Calculated properties

[DFT-HSE06] NaCdAs (sodium cadmium arsenide) (space group #62): computed E_gap = 0.3 eV
[MACE-MPA-0 (machine-learned potential)] Ag-In-Au compound Ag12InAu3 (space group #42): transverse elastic wave velocity in the polycrystal = 1.508 km s⁻¹, Θ_D (elastic) = 191.9 K
[DFT-HSE06] Cs2PdS2 (cesium palladium sulfide) (space group #36): lattice constant a = 3.711 Å, unit cell dimension b = 12.71 Å, unit cell dimension c = 12.85 Å, volumetric mass density = 4.782 g cm⁻³, average nearest-neighbor distance = 2.827 Å, shortest interatomic contact = 2.393 Å
[DFT-r2SCAN] Nb2MnPd (space group P4/mmm), (110) surface, 4.1 Å film: surface energy γ = 2.2 J/m²
[DFT-r2SCAN] Rb2CoO3 (rubidium cobalt oxide) (space group #64), (110) slab, 7.8 Å thick film (remark: not the ground state; doubtful: the cells may be in different spin or electronic states, so their differences needn't come from the stated change): computed E_gap = 0.5 eV
[vdW-DF-cx] La-Zr-Zn compound La2Zr3Zn2 (space group #160), (11-20) slab, 10.2 Å thick film: density of states within about 0.2 eV of the Fermi energy = 1.171 states/eV per atom
[HSE06+D3(BJ)] HfS3 (hafnium sulfide) (space group #11), In dopant on a S site (In_S) (site 3 of 3), 1 of 24 replaced (remark: doubtful: a missing or small moment may come from starting with too little spin, or none): computed maximum gap around the Fermi energy = 0.455 eV, computed gap between the highest occupied and lowest unoccupied levels = 0.000 eV, total magnetic moment per cell = 0.000 μB, highest spin magnetic moment among all atomic sites = 0.000 μB; vs expt.: undoped HfS3 (monoclinic P2_1/m, P21/m): band gap 2.45 eV (single crystal, UV-VIS absorption)
[r²SCAN+rVV10] Ga5Al3Se4S4 (space group #156), Sb dopant on a S site (Sb_S) (site 1 of 4), 1 of 12 replaced (remark: doubtful): total magnetic moment per cell = 0.125 μB, highest spin magnetic moment among all atomic sites = 0.029 μB
[DFT-r2SCAN] Y-Ir-Rh compound Y2IrRh (space group #225), Pt dopant on an Ir site (Pt_Ir), 1 of 8 replaced: density of states within about 0.4 eV of the Fermi energy = 0.384 states/eV per atom
[DFT-r2SCAN] TiIn3Al4N8 (space group P3m1): computed E_gap = 0.0 eV
[DFT-HSE06] double perovskite Sr2GaTaO6 (space group #225), P dopant on an O site (P_O), 1 of 18 replaced (remark: doubtful: the cell's symmetry or starting geometry may have kept it from a lower structure): substitutional energy = 7.4 eV
[DFT (LDA)] Ba2SeTe (space group #166), (11-20) slab, 19.0 Å thick film: valence band maximum below the vacuum level = 4.2 eV
[DFT-r2SCAN] calcite LuBO3 (space group R-3c): static dielectric constant = 12
[DFT (LDA)] Ba-Ir-In compound BaIrIn2 (space group #160), (11-20) slab, 4.7 Å thick film: workfunction = 2.6 eV
[DFT-r2SCAN] HfNbN2 (hafnium niobium nitride) (space group #187), Bi dopant on a Nb site (Bi_Nb) (site 1 of 2), 1 of 12 replaced: lattice constant a = 3.079 Å, unit cell dimension c = 16.59 Å, mean dopant-site bond length (CN = 6) = 2.421 Å, relative variation of the volume per atom = 2.029 %
[EV93] MgPd6Ag5 (space group C2/m), neutral Pd vacancy (next to 6 Ag, 2 Mg and 4 Pd), 36-atom cell: density of states within about 0.4 eV of the Fermi energy = 0.438 states/eV per atom